Calculations on Pb2SSeTe2 in #5 with DFT-HSE06 (remark: doubtful: the k-points may have missed a band edge, or a crossing of bands) yield a calculated smallest direct gap of 0.319 eV.
With DFT-HSE06, we obtain for GaMoOBr4 in #5 (on the lattice of MoGaOCl4) a largest spin moment on one atom of 0.500 μB.
With DFT-r2SCAN, we obtain for Ga2GeO5 in #63 a volume of 11 Å³/atom.
Calculations on Al2Ag2Se2TeS in #1 (at 4 GPa) with DFT-HSE06 yield a calculated smallest direct gap of 2.453 eV.
Calculations on Al3Cu2NiHfY2 in #38 with DFT-PBEsol yield a volume of 17 Å³/atom.
With DD-RSH-CAM, we obtain for KAuS in Cmcm a calculated band gap of 3.9 eV.
With MACE-MPA-0 (machine-learned potential), we obtain for TlPd2Pt in #12 a volume of 17 Å³/atom.
Calculations on InWTi2 in #123 with DFT-PBEsol yield a resistivity at 300 K of 33 μΩ cm.
With DFT-PBEsol, we obtain for InAgGeSe4 in #82 (+1% uniaxial strain along [001]) (remark: without LO-TO splitting) a highest zone-center phonon of 270 cm-1.
Calculations on VHfS2Se2 in #12 with vdW-DF-cx yield a calculated band gap of 0.0 eV.
With r2SCAN+D3(BJ), we obtain for Bi4S3 in R-3m (remark: without LO-TO splitting) a highest zone-center phonon of 249 cm-1.
Calculations on GaIrGe in #216 (on the lattice of CoGaGe) with DFT-HSE06 (remark: without LO-TO splitting) yield a highest zone-center phonon of 250 cm-1.
With SG4, we obtain for Al2La3 in #71 a density of states within about 0.2 eV of the Fermi level of 0.818 states/eV per atom, a shear modulus (Hill average) of 27.33 GPa, a Young's modulus (Hill average) of 69.21 GPa, a Poisson's ratio (Hill average) of 0.266, a longitudinal speed of sound in a polycrystal of 3.907 km/s and a transverse speed of sound in a polycrystal of 2.205 km/s.
Calculations on Na3EuBi2S6 in C2/m with DFT-PBEsol yield a lattice constant a of 6.969 Å, a lattice constant b of 12.07 Å, a lattice constant c of 7.052 Å, a density of 4.927 g/cm³, a mean distance to the nearest neighbour of 2.825 Å and a β of the conventional cell of 109.2 °.
Calculations on SnInSc4C2 in #187 with DFT-PBEsol yield a lowest optical phonon at the zone centre (negative if imaginary) of 58.24 cm⁻¹, a resistivity from phonons at 300 K (in the basal plane) of 16.72 μΩ cm, a resistivity from phonons at 300 K (along c) of 1583 μΩ cm, an electron-phonon coupling constant λ of 0.273 and an electrons' mean free path at 300 K of 8.268 nm.
Calculations on BiPb2SbSe5 in #8 with PET-MAD-S 1.6 (machine-learned potential) yield a volume of 31 Å³/atom.
Calculations on AlGaP2O8 in Cm with DFT-PBEsol yield a lowest optical phonon at the zone centre (negative if imaginary) of -192.8 cm⁻¹, a mean electronic relative permittivity of 2.965 and a long-wavelength refractive index (mean over directions) of 1.722.
Calculations on Zn3Be2S4Se in #119 with DFT-r2SCAN yield a formation energy of -1.0 eV/atom.
Calculations on Al3PtLa2 in #166 (at 2 GPa) with r2SCAN+SOC yield a density of states within about 0.2 eV of the Fermi level of 0.498 states/eV per atom.
With PET-OMat-S (machine-learned potential), we obtain for Al4AsSb3 in P3m1 a formation energy of -0.2 eV/atom.
Calculations on ZnAgLiSiSe3Te in #1 with DFT-HSE06 yield a formation energy of -0.6 eV/atom.
With PET-OMat-S (machine-learned potential), we obtain for La2AsTe in #166 (+1% biaxial strain in the (11-20) plane, other dimensions held) an energy relative to the unstrained cell of 2.691 meV/atom and a mean in-plane stress, positive in tension of 1.323 GPa.
With PET-OMAD-S (machine-learned potential), we obtain for InZnScLu in #139 a bulk modulus of 70 GPa.
With DFT-PBEsol, we obtain for rutile SnO2 in P42/mnm a volume of 12 Å³/atom. Experimentally, SnO2 (P42/mnm) has a volume of 11.91 Å³/atom (diffraction).
With RPA@r2SCAN, we obtain for WNbC in #156 a formation energy of -0.3 eV/atom.
Calculations on ZnCoHf in #63 (+1.5% uniaxial strain along [100]) with DFT-r2SCAN yield a longest distance from Zn to its first shell of neighbours of 2.526 Å and a mean transverse strain of -0.511 %.
With PET-OMat-S+D3(BJ) (machine-learned potential), we obtain for hafnium(IV) sulfide (HfS2) in #166 (at 0.5 GPa) (remark: without LO-TO splitting) a highest zone-center phonon of 340 cm-1. In experiments on HfS2 (1T, P-3m1) at ambient pressure, the highest zone-centre phonon is 340.2 cm⁻¹ (300 K, Raman scattering).
With PET-OMat-S (machine-learned potential), we obtain for Ti3TaC2 in #6 a volume of 13 Å³/atom.
With DFT-r2SCAN, we obtain for TaPd5 in Cmmm a volume of 15 Å³/atom.
Calculations on RhScSe in #216 (on the lattice of ScRhTe) with DFT-r2SCAN yield a mean distance to the nearest neighbour of 2.720 Å and a mean distance from the Se site to its 4 nearest neighbours of 2.720 Å.
Calculations on ScK3Cl6 in #148 (+2.4% uniaxial strain along [0001]) with MACE-MPA-0 (machine-learned potential) yield a lowest optical phonon at the zone centre (negative if imaginary) of 44.09 cm⁻¹.
With DFT-PBEsol, we obtain for Ca2PdSn in P4/mmm a formation energy of -0.7 eV/atom.